Computed values

crystal & symmetry & functional & remark & result & measured \\
\hline
cubic ordered In$_{0.75}$Ga$_{0.25}$Sb & P$\bar{4}$3m, cubic & PET-OMat-S+D3(BJ) (machine-learned potential) & - & Hill shear modulus 18.67 GPa; Young's modulus (Voigt–Reuss–Hill average) 49.03 GPa; highest Γ-point phonon frequency of the simulation cell 192.5 cm⁻¹; energy relative to the composition-weighted average of InSb and GaSb in their F$\bar{4}$3m forms 9.081 meV/atom; VRH Poisson's ratio 0.313; Vickers hardness H$_{V}$ from an empirical formula 2.820 GPa & - \\
monoclinic MgCdZn$_{6}$O$_{8}$ & Cm, monoclinic & MACE-MPA-0 (machine-learned potential) & - & Hill shear modulus 34.70 GPa; Young's modulus (Voigt–Reuss–Hill average) 94.78 GPa; highest Γ-point phonon frequency of the simulation cell 517.5 cm⁻¹; energy relative to the composition-weighted average of CdZn$_{3}$O$_{4}$ and MgZn$_{3}$O$_{4}$ in their Pm forms 2.895 meV/atom; VRH Poisson's ratio 0.365; longitudinal sound velocity v$_{l}$ (polycrystalline) 5.561 km s⁻¹ & - \\
monoclinic ordered Cd$_{0.2}$Mg$_{0.8}$O & Cm, monoclinic & SevenNet-0 (machine-learned potential) & - & Hill shear modulus 40.17 GPa; Young's modulus (Voigt–Reuss–Hill average) 107.2 GPa; highest Γ-point phonon frequency of the simulation cell 554.6 cm⁻¹ & - \\
Al2SnO5 & Cmcm & GGA-PBEsol & - & Hill shear modulus 81.23 GPa; Young's modulus (Voigt–Reuss–Hill average) 211.2 GPa; highest Γ-point phonon frequency of the simulation cell 850.4 cm⁻¹; VRH Poisson's ratio 0.300; longitudinal sound velocity v$_{l}$ (polycrystalline) 7.733 km s⁻¹; v$_{t}$ (polycrystal) 4.132 km s⁻¹ & - \\
chalcopyrite MgGeAs$_{2}$ & - & r²SCAN & - & Hill shear modulus 29.48 GPa; Young's modulus (Voigt–Reuss–Hill average) 76.04 GPa; elastic constant C$_{11}$ 92.69 GPa; elastic constant C$_{12}$ 44.32 GPa; elastic constant C$_{13}$ 48.81 GPa; elastic constant C$_{33}$ 74.79 GPa & - \\
cubic Sc$_{3}$TiN$_{4}$ & Pm$\bar{3}$m, cubic & SevenNet-0 (machine-learned potential) & - & Hill shear modulus 100.4 GPa; Young's modulus (Voigt–Reuss–Hill average) 259.2 GPa; highest Γ-point phonon frequency of the simulation cell 439.2 cm⁻¹; energy relative to the composition-weighted average of TiN and ScN in their Fm$\bar{3}$m forms 13.50 meV/atom; VRH Poisson's ratio 0.291; longitudinal sound velocity v$_{l}$ (polycrystalline) 8.699 km s⁻¹ & - \\
monoclinic CsKAg$_{4}$Cl$_{4}$IBr & Pm, monoclinic & GGA-PBEsol & - & Hill shear modulus 3.35 GPa; Young's modulus (Voigt–Reuss–Hill average) 9.05 GPa; highest Γ-point phonon frequency of the simulation cell 223.2 cm⁻¹; VRH Poisson's ratio 0.350; longitudinal sound velocity v$_{l}$ (polycrystalline) 1.826 km s⁻¹; v$_{t}$ (polycrystal) 0.877 km s⁻¹ & - \\
zincblende InAs & - & RPBE & doubtful: the k-mesh, or the interpolation on it, may be too coarse & Hill shear modulus 18.91 GPa; Young's modulus (Voigt–Reuss–Hill average) 49.62 GPa; elastic constant C$_{11}$ 61.91 GPa; elastic constant C$_{12}$ 35.07 GPa; elastic constant C$_{44}$ 23.79 GPa; VRH Poisson's ratio 0.312 & shear modulus 31.4 GPa (zincblende, isotropic polycrystal average), Young's modulus 74 GPa, C11 82.39 GPa, C12 46.4 GPa (cubic), C44 39.6 GPa, Poisson's ratio 0.3 \\
monoclinic Li$_{2}$SiGeO$_{5}$ & Cc, monoclinic & rigid-ion Morse (force field) & - & Hill shear modulus 35.81 GPa; Young's modulus (Voigt–Reuss–Hill average) 91.05 GPa; highest Γ-point phonon frequency of the simulation cell 1010 cm⁻¹; energy relative to the composition-weighted average of Li$_{2}$Si$_{2}$O$_{5}$ and Li$_{2}$Ge$_{2}$O$_{5}$ in their Ccc2 forms 3.995 meV/atom; VRH Poisson's ratio 0.272; longitudinal sound velocity v$_{l}$ (polycrystalline) 6.274 km s⁻¹ & - \\
monoclinic ordered Sc$_{0.6}$In$_{0.4}$N & C2/m, monoclinic & SevenNet-l3i5 (machine-learned potential) & - & Hill shear modulus 93.39 GPa; Young's modulus (Voigt–Reuss–Hill average) 239.1 GPa; VRH Poisson's ratio 0.280; longitudinal sound velocity v$_{l}$ (polycrystalline) 7.189 km s⁻¹; v$_{t}$ (polycrystal) 3.975 km s⁻¹; θ$_{D}$ from the mean sound velocity 572.6 K & - \\
Zn5S2Se2Te & R3m & MACE-MPA-0 (machine-learned potential) & - & Hill shear modulus 23.70 GPa; Young's modulus (Voigt–Reuss–Hill average) 62.07 GPa; elastic constant C$_{11}$ 86.62 GPa; elastic constant C$_{12}$ 40.30 GPa; elastic constant C$_{13}$ 31.98 GPa; elastic constant C$_{33}$ 108.2 GPa & - \\
orthorhombic IrNiGe$_{2}$ & Pmn2$_{1}$, orthorhombic & PET-OMat-S (machine-learned potential) & - & Hill shear modulus 63.27 GPa; Young's modulus (Voigt–Reuss–Hill average) 165.8 GPa & - \\
trigonal Cd$_{2}$HgSeTe$_{2}$ & P3m1, trigonal & Stillinger-Weber (force field) & - & Hill shear modulus 20.43 GPa; Young's modulus (Voigt–Reuss–Hill average) 53.37 GPa; elastic constant C$_{11}$ 75.29 GPa; elastic constant C$_{12}$ 32.15 GPa; elastic constant C$_{13}$ 29.75 GPa; elastic constant C$_{33}$ 78.91 GPa & - \\
ferroelectric LiNbO$_{3}$ & - & PET-OMat-S (machine-learned potential) & - & Hill shear modulus 54.91 GPa; Young's modulus (Voigt–Reuss–Hill average) 140.4 GPa; elastic constant C$_{11}$ 183.2 GPa; elastic constant C$_{12}$ 59.31 GPa; elastic constant C$_{13}$ 64.76 GPa; elastic constant C$_{33}$ 209.5 GPa & shear modulus 68 GPa, Young's modulus 170 GPa, C11 203 GPa (trigonal, 298 K), C12 54.72 GPa (single crystal, 299 K), C13 75 GPa (single crystal, constant field), C33 245 GPa (single crystal) \\
monoclinic Ag$_{3}$AuIn$_{4}$N$_{4}$I$_{4}$ & C2, monoclinic & PET-MAD-S 1.6 (machine-learned potential) & - & Hill shear modulus 16.06 GPa; Young's modulus (Voigt–Reuss–Hill average) 43.91 GPa; highest Γ-point phonon frequency of the simulation cell 626.5 cm⁻¹; energy relative to the composition-weighted average of AgInNI and AuInNI in their I212121 forms -3.190 meV/atom & - \\
RbReN2F2 & C2/c & PET-MAD-S 1.6 (machine-learned potential) & - & Hill shear modulus 17.25 GPa; Young's modulus (Voigt–Reuss–Hill average) 44.72 GPa; highest Γ-point phonon frequency of the simulation cell 1066 cm⁻¹ & - \\